First-principles data

| Compound | Symmetry | experiment | Functional | Volume [A^3/atom] |
|---|---|---|---|---|
| Al$_{20}$Ti$_2$La | Fd-3m | volume 17.52 Å³/atom (298 K, diffraction) | GGA-PBEsol | 17.1 |